LaInSe2 [R-3m] by PET-OMAD-S (machine-learned potential) → mean atomic volume 30.0 Å³ per atom
V2Pd5Au [I4/mmm] by DFT-PBEsol (remark: not the ground state) → mean atomic volume 14.5 Å³ per atom
cubic cadmium(II) selenide [F-43m] by PBEsol+D3 → mean atomic volume 27.6 Å³ per atom; vs expt.: CdSe (P63mc): volume 28.05 Å³/atom (diffraction)
Fr2BiF6 [P-3m1] by DFT-r2SCAN → mean atomic volume 21.5 Å³ per atom
HgPb3Te4 [Pm-3m] by DFT (LDA) → mean atomic volume 31.0 Å³ per atom
KRhSe2 [P-3m1] by DFT-PBEsol → mean atomic volume 22.6 Å³ per atom
RuAg2SOF4 [Cm] by DFT (LDA) (remark: doubtful: it relaxed to a cell whose proportions differ from the given one's by over 8%) → mean atomic volume 12.9 Å³ per atom
nantokite (copper monochloride) by DFT (LDA) → mean atomic volume 18.1 Å³ per atom; vs expt.: volume 19.90 Å³/atom (diffraction)
Ge3C5 [Cm] by DFT-PBEsol → mean atomic volume 10.3 Å³ per atom
Co4Ni2Al9 [R3] by PET-OMat-S (machine-learned potential) → mean atomic volume 13.7 Å³ per atom
Cr3Au5 [Cmmm] by r2SCAN+rVV10 (remark: not the ground state) → mean atomic volume 16.8 Å³ per atom
Zn2GePbAs4 [Fmm2] by DFT-r2SCAN → mean atomic volume 24.5 Å³ per atom
BaGd2PdO5 [P4/mbm] by DFT-PBEsol → mean atomic volume 13.9 Å³ per atom; vs expt.: volume 14.25 Å³/atom (diffraction)
SrYAu2Zn2 [P-3m1] by DFT-PBEsol → mean atomic volume 22.2 Å³ per atom
Cd3ZnTe2Se2 [C2] by DFT-PBEsol → mean atomic volume 29.2 Å³ per atom
Mn10FeCoNi8 [I4/m] by DFT-PBEsol → mean atomic volume 11.7 Å³ per atom